Calculated properties

When the monoclinic O5ScTi2(31-4) surface (space group C2/c, #15) is calculated with r2SCAN, the surface energy is 1.26 J/m².
When Cd2SeS (space group P3m1) is calculated with HSE06, the volume is 27.2 Å³/atom.
When the (211) surface of TaWB (space group P4/mbm) is calculated with r2SCAN (remark: perhaps lowered by a distortion), the surface energy is 3.41 J/m².
When tetragonal Ba3Sn2 (space group P4/mbm, #127) is calculated with r2SCAN+rVV10, the shear modulus is 13 GPa and the Young's modulus is 32 GPa.
We ran HSE06 on monoclinic AsGeN3 (space group P2_1, #4) and found that its heat of formation is 0.37 eV atom⁻¹.
We ran HSE06 on monoclinic P4O6 (phosphorus trioxide) (space group P2_1/m, #11) and found that its theoretical E_gap is 4.82 eV.
When hexagonal CuScSi (space group P-62m, #189) is calculated with r2SCAN, the median-to-maximum ratio of the plasma frequencies along the three principal axes is 0.64, the flat-surface solar absorptance is 49 %, the light transmittance τv of a layer of thickness 10 nm under daylight illumination is 25 %, the Q_LSP (−ε′/ε″) at 633 nm is 0.00, the reflectivity at 633 nm is 49 % and the reflectance contrast between polarisations at 633 nm is 0 points.
When NaLuO2 (space group R-3m) is calculated with an optimally tuned hybrid with spin-orbit coupling, the theoretical E_gap is 6.66 eV.
We ran r2SCAN on SrCa2Ga2Si2 (space group Immm) and found that its magnetization M is 0.00 μ_B/atom.
When orthorhombic Ga4Te3 (space group Pnnm, #58) is calculated with AMSET without the carriers' screening of phonons (r2SCAN's bands fitted to HSE06's, with spin-orbit coupling), the AMSET hole drift mobility at T = 600 K is 82 cm2/V·s, the AMSET power factor S²σ at optimal hole doping at 600 K is 6.8 μW/(cm K²), the AMSET thermopower at 600 K for 10¹⁹ cm⁻³ hole doping is 232 μV/K, the ZT_max (p-type, T = 600 K, κph assumed) is 0.35, the hole mobility μh at 600 K along the second-highest-mobility axis (AMSET) is 85 cm2/V·s and the polar optical phonon scattering rate of holes in the pure crystal at 600 K is 69.4 per ps.
When monoclinic Pt6Si5 (space group P2_1/m, #11) is calculated with r2SCAN, the bulk modulus B0 is 198 GPa.
When AuPb3 (space group Pm-3m) is calculated with r2SCAN, the heat of formation is 0.05 eV atom⁻¹. Experiment gives AuPb3 (I-42m) a formation enthalpy of -6.41 kJ/mol (at 298 K, by solution calorimetry in liquid lead).
When kawazulite (Bi2SeTe2) is calculated with r2SCAN, the magnetization M is 0.00 μ_B/atom.
We ran r2SCAN on the monoclinic BiO6Sr2Ta(31-1) surface (space group C2/m, #12) and found that its surface energy is 0.76 J/m².
When cubic NNb4Re2 (space group Fd-3m, #227) is calculated with r2SCAN, the shear modulus is 88 GPa and the Young's modulus is 238 GPa.
When orthorhombic BiTe3Zr4 (space group Pmmn, #59) is calculated with r2SCAN, the ρ is 7.41 g/cm³, the decomposition energy ΔEd (compound minus competing phases) is 13 meV atom⁻¹, the cohesion energy is 4.87 eV atom⁻¹ and the DOS at EF is 0.59 per eV per atom.
We ran r2SCAN on MgGeO3 (space group Pbca) and found that its ρ is 4.27 g/cm³, its decomposition energy ΔEd (compound minus competing phases) is 6 meV atom⁻¹ and its cohesion energy is 5.17 eV atom⁻¹. In experiments on MgGeO3 (ilmenite, R-3), the density is 4.97 g/cm³.
When orthorhombic HgTe3Zn2 (space group Imm2, #44) is calculated with r2SCAN, the ρ is 6.46 g/cm³, the decomposition energy ΔEd (compound minus competing phases) is 6 meV atom⁻¹ and the cohesion energy is 2.14 eV atom⁻¹.
When tetragonal EuFMnSb (space group P4/nmm, #129) (temperature: 300) is calculated with Boltzmann equation in the hybrid HSE06, the average phonon linewidth-to-frequency ratio at room temperature from the Boltzmann transport equation with HSE06 is 2.30 % and the wave-like tunneling fraction of κL at room temperature from the Boltzmann transport equation with HSE06 is 3.30 %.
When Sc3Rh4Al (space group R-3m) is calculated with r2SCAN, the heat of formation is -1.10 eV atom⁻¹.
We ran r2SCAN on CdSnSbP (space group I212121) and found that its ρ is 5.32 g/cm³, its decomposition energy ΔEd (compound minus competing phases) is 46 meV atom⁻¹ and its cohesion energy is 2.65 eV atom⁻¹.
We ran HSE06 on orthorhombic BaLa2O4 (space group Cmce, #64) and found that its volume is 21.3 Å³/atom.
When orthorhombic AlAsSeZn (space group Pmn2_1, #31) (temperature: 900, bands: hse06, carriers: holes, doping: 19) is calculated with perturbation theory (r2SCAN), the ion-clamped dielectric constant passed to AMSET is 7.3.
When orthorhombic AlGa4Sb5 (space group Imm2, #44) is calculated with r2SCAN+rVV10, the κph,a (300 K, r2SCAN BTE) is 35.52 W/mK, the lattice thermal conductivity along the b axis at room temperature (BTE, r2SCAN) is 28.55 W/mK, the c-axis phonon thermal conductivity κph at room temperature (Boltzmann transport equation, r²SCAN meta-GGA) is 32.20 W/mK, the κ-weighted median phonon MFP (r2SCAN, BTE, 300 K) is 806.7 nm, the κL (avg., isotopically pure, 300 K, r2SCAN-BTE) is 32.73 W/mK and the Γ_4ph/Γ_total of heat-carrying phonons at room temperature (r2SCAN, BTE) is 22.1 %.
We ran Boltzmann equation in PBEsol on CuZn2AlTe4 (space group I-42m) (temperature: 300) and found that its mean κL at room temperature (BTE, PBEsol) is 12.25 W/mK, its smallest eigenvalue of κ_lat (PBEsol, phonon BTE, T = 300 K) is 12.04 W/mK, its max/min anisotropy ratio of κ_lat at room temperature from Boltzmann transport calculations using the PBEsol functional is 1.03, its mean frequency-normalised phonon broadening at room temperature from Boltzmann transport with the PBEsol functional is 1.10 % and its κC/(κP + κC) at room temperature (PBEsol phonon BTE) is 1.00 %.
When trigonal CGa3N3Si (space group P3m1, #156) is calculated with HSE06+D3, the theoretical E_gap is 3.68 eV.
We ran a photodiode's simulation (drift-diffusion, with HSE06's gap and AMSET on r2SCAN's bands) on tetragonal HgMgTe2 (space group I-42d, #122) (wavelength: 355, thickness: 2000, diameter: 80, bias: 5, gap: HSE06, bands: semilocal) and found that its PD bandwidth is 7.10 GHz, its quantum efficiency η at λ = 355 nm is 100 %, its product of 3 dB bandwidth and QE is 7.10 GHz and its photocurrent density at saturation is 517.5 A/cm².
When orthorhombic Mg3SeTe2 (space group Cmc2_1, #36) is calculated with r2SCAN with independent particles and HSE06's gap, at long wavelengths, the IPA birefringence Δn(0) in the static limit is 0.019 and the n(0) (IPA) is 2.23.
We ran r2SCAN on orthorhombic GaHf4N2 (space group Cmcm, #63) and found that its bulk modulus B0 is 193 GPa.
We ran r2SCAN+rVV10 on the monoclinic Ba2Cu2Te5Th(31-1) surface (space group C2/m, #12) and found that its surface energy is 0.47 J/m².
When trigonal Mn3Se6Si2 (space group P-31c, #163) is calculated with HSE06, on the structure from r2SCAN, of the electrons alone, at long wavelengths, the n (HSE06) is 2.657 and the birefringence at the HSE06 level is 0.249.
We ran r2SCAN on the monoclinic Co8Pt3(31-2) surface (space group C2/m, #12) and found that its surface energy is 1.93 J/m².